First-principles data

orthorhombic LaMn2NiIn6 (Pmmn) by DFT (PBE) -> net moment 0.00 μB per atom
monoclinic Mn2FeTa2O8 (C2/c) by PBE+U -> lattice constant a 19.37 Å, lattice constant b 6.139 Å, lattice constant c 5.307 Å, β of the conventional cell 90.40 °
Cr3MnSe4 (P2/m), +3.6% uniaxial strain along [100] by RPBE -> net moment 0.10 μB per atom
B2 CoFe, -1% strain applied along the [110] axis by CHGNet 0.3.0 (machine-learned potential) -> volume 11.4 Å³ per atom [measured: unstrained CoFe (Pm-3m): volume 11.66 Å³/atom (diffraction)]
orthorhombic HfCrGa4 (Pmmm) by DFT (PBE) -> density of states within about 0.2 eV of the Fermi level 0.402 states/eV per atom, spin polarisation near the Fermi level 17.00 %, largest spin moment on one atom 3.028 μB
monoclinic Th2N2BrCl (P2_1/m) by PBE0 -> calculated band gap 4.40 eV
rock-salt SnSe (Fm-3m) by SCAN (remark: doubtful: it includes the strain energy of another functional's geometry) -> energy of formation -0.35 eV per atom [measured: SnSe (Pnma): formation enthalpy -88.7 kJ/mol, or -0.46 eV/atom (298.15 K)]
rhombohedral CuGaCr2Se6 (R3) by SevenNet-0 (machine-learned potential) (remark: doubtful: it relaxed to a cell whose proportions differ from the given one's by over 8%; without LO-TO splitting) -> top optical phonon 233 cm⁻¹
monoclinic Pb3Zr2TiO9 (Pm), +1.6% (010) biaxial strain, out-of-plane dimension fixed by MACE-MPA-0 (machine-learned potential) -> energy relative to the unstrained cell 4.979 meV/atom, mean in-plane stress, positive in tension 3.216 GPa
tetragonal Ti2CoCu (P4/mmm) by DFT (PBE) -> calculated band gap 0.00 eV
rhombohedral TiFe3O6 (R3) by MACE-MPA-0 (machine-learned potential) -> volume 10.8 Å³ per atom
orthorhombic BePbF4 (Pnma) by HSE06 hybrid DFT -> calculated band gap 6.69 eV
tetragonal ScSi2NbO8 (I-4m2), -3.6% (110) biaxial strain, out-of-plane dimension fixed by LAK -> mean electron mass 1.89 electron masses
cubic Mg3MnO4 (Pm-3m) by DFT (PBEsol) -> largest spin moment on one atom 4.245 μB
orthorhombic GeZrO4 (Cmmm) by SevenNet-0 (machine-learned potential) -> volume 11.5 Å³ per atom [measured: GeZrO4 (I41/a): volume 10.41 Å³/atom (diffraction)]
aluminum nitride by r2SCAN meta-GGA -> elastic Debye temperature 963.7 K [measured: Debye temperature 1150 K (wurtzite)]